Computed values

Task: estimate the HSE06 result for BaZnGeO₄ (barium zinc germanate) [P6₃].
Answer: calculated Eg (direct) 4.89 eV, crystallographic density Dx 5.03 g/cm³ and energy above the lowest-energy combination of other phases 17 meV/atom

Task: estimate the HSE06 result for KTlSeO3 [P63].
Answer: calculated Eg (direct) 3.26 eV

Q: What does HSE06 give for SrSc₂F₈ [C2/m]?
A: The calculated Eg (direct) is 8.20 eV and the crystallographic density Dx is 4.26 g/cm³.

Task: estimate the HSE06 result for K₃Au₃PbPo [R3m].
Answer: calculated Eg (direct) 0.70 eV

Task: estimate the HSE06 result for Ho₅O₅Br₃Cl₂ [C2/m] (remark: 4f levels left out).
Answer: calculated Eg (direct) 5.26 eV

Experimentally, Fe2O3 (corundum, R-3c) has a smallest direct gap of 2.58 eV (photoelectrochemical spectral response).
Task: estimate the r2SCAN+U+rVV10 result for Rh2O3(II)-type ferric oxide.
Answer: calculated Eg (direct) 2.19 eV

Task: estimate the HSEsol result for Tl₃SbS₃ [R3m].
Answer: calculated Eg (direct) 1.87 eV, crystallographic density Dx 7.19 g/cm³ and energy above the lowest-energy combination of other phases -2 meV/atom

Task: estimate the r2SCAN result for double perovskite NaLa₂IrO₆.
Answer: calculated Eg (direct) 0.25 eV

Q: What does HSE06 give for tetragonal double perovskite barium holmium tantalate (remark: 4f levels left out)?
A: The calculated Eg (direct) is 5.20 eV.

Experiment gives Cu2CdSnSe4 (I-42m) a band gap of 0.98 eV.
Task: estimate the HSE06 result for stannite-type copper cadmium tin selenide.
Answer: calculated Eg (direct) 0.61 eV

Task: estimate the HSE06 result for Pb₂ZnWO₆ (lead zinc tungstate) [R3].
Answer: calculated Eg (direct) 3.94 eV

Task: estimate the PBE result for Er₂MgTe₄ [Fd-3m] (remark: 4f levels left out).
Answer: calculated Eg (direct) 0.67 eV

Q: What does r2SCAN+U give for MgV₃O₄ [C2/m]?
A: The calculated Eg (direct) is 2.46 eV.

Q: What does HSE06 give for Ca₂Ag₃Bi₃S₈ [R-3m]?
A: The calculated Eg (direct) is 2.22 eV.

Q: What does HSE06 give for PbTh2O5 [C2/m]?
A: The calculated Eg (direct) is 4.16 eV.

Q: What does HSE06 give for alpha-titanium nitride iodide?
A: The calculated Eg (direct) is 0.54 eV.